Q: What does DFT-PBEsol give for the (110) surface of PtPdNi2 (space group Pmmm) (8.7 Å film)?
A: The E_vac − EF is 5.31 eV.

Task: estimate the DFT-PBE result for an arsenic-for-selenium substitution (site 3 of 3) in a sheet of ordered In0.5Ga0.5Se0.75Te0.25 (8.33% As substitution) (remark: doubtful).
Answer: E_vac − EF 5.24 eV

Q: What does DFT-PBE give for an YMnAs2(100) slab (space group P4/nmm) (3.9 Å thick film)?
A: The E_vac − EF is 4.06 eV.

Task: estimate the DFT-PBEsol result for a (100) film of NbWSi4 (about 8 Å thick ({001} on the underlying tetragonal axes), with Al for the outermost Si).
Answer: E_vac − EF 3.24 eV

Task: estimate the rev-vdW-DF2 result for a freestanding sheet of HfTaTe4 (space group P2/m) (2 layers thick).
Answer: E_vac − EF 4.70 eV

Q: What does DFT-PBEsol give for a Ti2Mo2CN3(100) slab (space group Imm2) (5.7 Å thick film)?
A: The E_vac − EF is 3.78 eV.

Task: estimate the DFT-PBE result for a MoGeSi(100) slab (space group Pmn21) (6.8 Å thick film).
Answer: E_vac − EF 4.57 eV

Q: What does DFT-r2SCAN give for a rocksalt ScS(110) slab (space group Fm-3m) (3.6 Å thick film)?
A: The E_vac − EF is 3.01 eV.

Q: What does DFT (LDA) give for a simple cubic Ge(001) slab (8.1 Å thick film)?
A: The E_vac − EF is 4.61 eV.
Experiment gives Ge (diamond, Fd-3m) a work function of 4.7 eV ((001) face, UPS).

Q: What does DFT-PBE give for a Cu3Ga(0001) slab (space group P63/mmc) (8.5 Å thick film)?
A: The E_vac − EF is 4.71 eV.

Task: estimate the PBE+D2 result for a (0001)-oriented slab of Mn3Sn (about 8 Å thick, with nickel in place of the outermost manganese).
Answer: E_vac − EF 4.58 eV

Task: estimate the DFT-r2SCAN result for a freestanding sheet of VCr2SeSTe4 (remark: doubtful).
Answer: E_vac − EF 4.91 eV

Task: estimate the SCAN result for a NiS(101) slab (space group P42/mmc) (14.2 Å thick film).
Answer: E_vac − EF 5.64 eV

Task: estimate the DFT-PBEsol result for an ε-TaN(10-10) slab (space group P-62m) (12.0 Å thick film).
Answer: E_vac − EF 4.44 eV
When TaN (phase not stated) is measured, the work function is 4.3 eV (film, approximate, gate metal).

Q: What does rSCAN give for a freestanding sheet of rhombohedral GeSe (5 layers thick) (remark: doubtful)?
A: The E_vac − EF is 5.32 eV.
Measurements on GeSe (Pnma) find a work function of 5.27 eV (photoemission).

Task: estimate the DFT-PBEsol result for a TiTaGe2Si2(100) slab (space group C2) (8.5 Å thick film).
Answer: E_vac − EF 4.35 eV

Task: estimate the DFT-PBE result for the (010) surface of NbTiO4 (space group Cmmm) (10.2 Å film).
Answer: E_vac − EF 4.22 eV

Task: estimate the DFT-PBEsol result for a carbon-for-phosphorus substitution (site 1 of 2) in a sheet of ordered Ge2PBr0.5Cl0.5 (12.5% C substitution) (remark: doubtful).
Answer: E_vac − EF 5.26 eV

Task: estimate the DFT-PBEsol result for a PbLi2Sn(110) slab (space group Fm-3m) (9.9 Å thick film).
Answer: E_vac − EF 3.50 eV

Q: What does DFT (LDA) give for a (11-20)-oriented slab of PdAu (~8 Å thick ({110} of the parent cubic lattice))?
A: The E_vac − EF is 5.53 eV.

Q: What does AM05 give for a TiFe3Co2(100) slab (space group Cmmm) (8.0 Å thick film) (remark: doubtful)?
A: The E_vac − EF is 4.29 eV.

Task: estimate the DFT-PBEsol result for the (001) surface of RuPd2NiGe2 (space group P-4m2) (19.5 Å film).
Answer: E_vac − EF 4.74 eV

Q: What does DFT-PBEsol give for a neutral Sb-on-Se antisite in a sheet of Sb2Se2Te (35-atom cell) (remark: doubtful)?
A: The E_vac − EF is 5.17 eV.

Task: estimate the vdW-DF-cx result for a Co3Ni(110) slab (space group P4/mmm) (3.4 Å thick film).
Answer: E_vac − EF 4.38 eV

Task: estimate the DFT (LDA) result for the (11-20) surface of TiS (space group P-6m2) (4.9 Å film).
Answer: E_vac − EF 4.07 eV

Q: What does DFT-PBE give for the (001) surface of MnP-type PtGe (space group Pnma) (12.3 Å film)?
A: The E_vac − EF is 4.57 eV.

Q: What does SCAN give for an orthorhombic FeB4(010) slab (10.5 Å thick film) (remark: doubtful)?
A: The E_vac − EF is 5.85 eV.

Task: estimate the DFT-PBE result for a Zn2As3I(001) slab (space group C2/c) (11.6 Å thick film).
Answer: E_vac − EF 4.74 eV

Q: What does DFT (LDA) give for an ordered Sc0.8In0.2N(100) slab (space group C2/m) (18.4 Å thick film)?
A: The E_vac − EF is 3.67 eV.

Q: What does revTPSS give for the (100) surface of HfSiSe (space group P4/nmm) (9.0 Å film)?
A: The E_vac − EF is 4.59 eV.

Q: What does DFT-PBE give for a freestanding sheet of SnSeTe (remark: doubtful)?
A: The E_vac − EF is 5.25 eV.

Task: estimate the DFT (LDA) result for a CoAgCu(110) slab (space group I4mm) (9.2 Å thick film).
Answer: E_vac − EF 4.90 eV